1. AuCl3 (space group P21/c), -1% biaxial strain in the (001) plane: HSE06+D3 V/N 28.2 Å³ per atom [measured: unstrained AuCl3 (P21/c): volume 26.81 Å³/atom (diffraction)]
2. monoclinic IrCu3 (space group C2/m, #12), under biaxial strain of +2% in the (001) plane: DFT-r2SCAN V/N 12.5 Å³ per atom
3. orthorhombic Sn5C3Si2 (space group Imm2, #44): PET-MAD-S 1.6 (machine-learned potential) lowest zone-center optical phonon frequency (negative if imaginary) -640.8 cm⁻¹
4. trigonal Ba2PbTe3 (space group P-3m1, #164), under biaxial strain of -2% in the (0001) plane: DFT-HSE06 (remark: doubtful) electron band mass 0.27 mₑ